DFT results

crystal & space group & case & functional & result & measured \\
\hline
K₂AuBS₄ & No. 140 & spin polarization neglected & r2SCAN & modulus of elasticity in shear 17 GPa; Young's modulus (Y) 44 GPa & - \\
C₃PN₃ & No. 160 & - & r2SCAN+D4 & crystallographic density Dx 1.72 g/cm3; E_compound − E_competing phases 833 meV/atom & - \\
manganese(IV) oxide (MnO₂) & No. 10 & - & PBE & atomic volume 9 Å^3/atom & MnO2 (P42/mnm): volume 9.26 Å³/atom (diffraction) \\
Nb₃I₇ & No. 2 & - & r2SCAN+D4 & formation enthalpy -0.6 eV atom⁻¹ & - \\